Formula & Symmetry & System & experiment & Functional & Remark & Average volume per atom [A^3/atom] \\
\hline
TaNbMoSi6 & P2 & - & - & r2SCAN+SOC & - & 14.1 \\
cubic ZnSe & - & +1.5% axial strain in the [110] direction & unstrained ZnSe (F-43m): volume 22.55 Å³/atom (diffraction) & Stillinger-Weber (force field) & - & 22.9 \\
Y3BiO & Pm-3m & - & - & DFT-PBEsol & - & 21.4 \\
Mo₃HfC₄ & Cmmm, orthorhombic & - & - & HISS & - & 10.5 \\
Ba2CuNiO4 & C2/m & -1% biaxial strain in the (001) plane & - & r2SCAN+rVV10 & - & 15.4 \\
Cu2Sb-type MnAlGe & P4/nmm & - & volume 15.15 Å³/atom (diffraction) & MACE-MPA-0 (machine-learned potential) & - & 14.7 \\
ZnCuIrLa & R3m, rhombohedral & - & - & PBEsol+U & - & 19.3 \\
Ga₂InN₂As & P3m1, trigonal & at 10 gigapascals & - & OFR2 & - & 15.0 \\
GaMnInF₆ & P312, trigonal & (0001)-plane biaxial strain: +1.5% & - & PET-OMat-S (machine-learned potential) & - & 17.5 \\
SnHf₂S₄Se₂ & Cm, monoclinic & - & - & PET-OMAD-S+D3(BJ) (machine-learned potential) & - & 21.5 \\
Co5Li & P4/mmm & - & - & DFT-HSE06 & - & 12.0 \\
GaNb & Cmcm, orthorhombic & - & - & DFT (LDA) & - & 15.8 \\
MgAgAuGeS4 & I-4 & - & - & PBEsol+D3(BJ) & - & 21.0 \\
Ag₄Ge₂S₂Te₃Se & P1, triclinic & - & - & DFT (LDA) & - & 25.5 \\
antiperovskite K₃OI & - & - & volume 29.49 Å³/atom (diffraction) & TM & - & 29.3 \\
Sn₂Ca₄SeS₇ & Pm, monoclinic & - & - & DFT-r2SCAN & - & 23.3 \\
InCo & Pm-3m, cubic & - & - & DFT-HSE06 & doubtful & 17.2 \\
ZrSiC₂ & P3m1, trigonal & (0001)-plane biaxial strain: -2.4% & - & AM05 & - & 12.8 \\
cubic CaZrO3 & Pm-3m & - & volume 12.99 Å³/atom (diffraction) & OFR2 & - & 13.8 \\
Sc4Zr2ZnGaC2 & I4/mmm & - & - & r2SCAN+SOC & - & 17.9 \\
Sr₆SeSTe₄ & C2/m, monoclinic & - & - & r2SCAN+SOC & - & 34.7 \\
hexagonal SnPt & - & - & volume 19.78 Å³/atom (diffraction) & HISS & - & 19.9 \\
Ga₄SrBaO₈ & P-31m, trigonal & - & - & r2SCAN+D4 & - & 14.4 \\
Sr₅Te₃SSe & Cm, monoclinic & - & - & rMS-RPBEl & - & 35.6 \\